Stillinger-Weber (force field) gives ZnS [P3m1] (+0.8% biaxial strain in the (0001) plane) a mean atomic volume of 19.9 Å3/atom. Experiment gives unstrained ZnS (16-layer polytype, P63mc) a volume of 19.78 Å³/atom (diffraction).
HSE gives PtCo3N [Pm-3m, No. 221] (+2% biaxial strain in the (001) plane, other dimensions held) a min. optical phonon freq. at Γ (imag. as negative) of 131.3 cm-1.